Calculated properties

Within MACE-MPA-0+D3(BJ) (machine-learned potential), CaSc2HfO6 (P4/mmm) (remark: without LO-TO splitting) is found to have a highest-frequency Γ mode without LO–TO splitting of 834 cm⁻¹.
Pt2Ge3 (P-3m1) was studied in DFT-PBEsol, where its lowest zone-center optical phonon frequency (negative if imaginary) equals 25.39 cm⁻¹.
Mn3Cu2Zn3 (Immm) was studied in DFT-r2SCAN, where its total magnetic moment per atom equals 1.43 μ_B/atom.
In experiments on unstrained TiO2 (anatase, I41/amd), the hole mass is 0.8 m_e (298 K). anatase TiO2 (I4_1/amd) (sheared by +1.12% between the [001] and [100] axes) was studied in mBEEF, where its harmonic average of the effective mass of holes over crystal directions equals 1.527 mₑ, its E_strain equals 0.344 meV/atom and its shearing stress (τ) equals 0.576 GPa.
Co3Mn2Ru2Ni (P-4m2) was studied in PET-OMat-S (machine-learned potential), where its elastic stiffness constant C44 equals 150.9 GPa, its Voigt-Reuss-Hill Poisson ratio ν_VRH equals 0.152, its longitudinal wave speed c_L in a polycrystal equals 5.259 km/s, its transverse sound velocity v_t of the polycrystalline aggregate equals 3.370 km/s and its elastic-constant Debye temperature T_D equals 485.9 K.
LaWO4 (Cmmm) was studied in DFT (LDA), where its near-Fermi-level density of states (DOS, window half-width ≈ 0.2 eV) equals 0.372 states/eV per atom.
Measurements on CuNb13O33 (C2/m) find a = 22.485, b = 3.818, c = 15.378 Å (single crystal, 294 K, single-crystal diffraction, on the paper's own axes). Within DFT-HSE06, CuNb13O33 (C2/m) ((100) biaxial strain, ε = +3%) is found to have an a-axis lattice constant of 22.02 angstrom, a unit-cell parameter b of 3.910 angstrom, a c-axis length of 15.91 angstrom, a D_calc of 4.365 g/cc, an average nearest-neighbor distance of 1.861 angstrom and a minimum distance from Cu to its nearest neighbors of 1.815 angstrom.
Pb4SbBr5 (C2/m) was studied in SevenNet-l3i5 (machine-learned potential), where its lowest zone-center optical phonon frequency (negative if imaginary) equals 15.28 cm⁻¹.